First-principles data

- Ca3NaC16Cl3 (#156): r2SCAN+rVV10 K_0 87 GPa
- CuLiP2N4 (#20): r2SCAN K_0 182 GPa
- Pd (palladium) (#189): PBEsol K_0 191 GPa [observed: Pd (Fm-3m): bulk modulus = 180.8 GPa (298 K, isothermal)]
- TaIr4Ge (C222): r2SCAN K_0 292 GPa
- pyrochlore Y2Ti2O7 (Fd-3m): PBEsol K_0 200 GPa [observed: bulk modulus = 204 GPa (high-pressure X-ray diffraction)]
- ScSi2 (scandium disilicide) (#63): r2SCAN K_0 94 GPa
- TaTiMgLiO6 (#146): r2SCAN K_0 152 GPa
- La3GdW6O23F (P1): r2SCAN K_0 59 GPa
- ZnLaSrSbO6 (#4): r2SCAN K_0 147 GPa
- Ti9O2N8 (#12): r2SCAN K_0 259 GPa
- PbCdTeO6 (P312): r2SCAN K_0 115 GPa
- LiCu6O8 (P-1): r2SCAN K_0 92 GPa
- Pb4ZnAu3Y4 (#215): r2SCAN K_0 72 GPa
- Sn7Co3Fe6Ge2 (#191): PBEsol K_0 136 GPa
- Ge3Te4 (R-3m): r2SCAN+rVV10 K_0 38 GPa
- PbCuPd5Mn3 (#123): r2SCAN K_0 137 GPa
- In5Ni2Zr4 (#10): r2SCAN K_0 101 GPa
- BaTeO3 (P21/m): r2SCAN K_0 48 GPa
- La3NTe (#194): r2SCAN+rVV10 K_0 64 GPa
- In2Rh2O7 (Fd-3m): r2SCAN K_0 216 GPa
- SnPb7Te8 (#2): r2SCAN+rVV10 K_0 45 GPa
- Cs2Rb6K6Si4Te3F24 (R-3m): r2SCAN K_0 17 GPa
- CoZr3CsP2S2 (#11): r2SCAN K_0 91 GPa
- HgCu2SiSe4 (#31): r2SCAN K_0 66 GPa
- Ga2MgGeP4 (#31): r2SCAN K_0 79 GPa
- Pd5AgAu3In (C2/m): r2SCAN K_0 156 GPa
- Mo2HfMnMg2Ba6O18 (#71): r2SCAN+U K_0 141 GPa
- Zn11Sr (#141): r2SCAN+rVV10 K_0 86 GPa
- Mg3V2O8 (magnesium orthovanadate) (#82): r2SCAN+U K_0 116 GPa
- NaPd7 (P63/mmc): r2SCAN K_0 149 GPa
- Tl2YSb4O12Cl (P-31c): r2SCAN+rVV10 K_0 50 GPa
- Ra3As2O8 (#166): r2SCAN K_0 71 GPa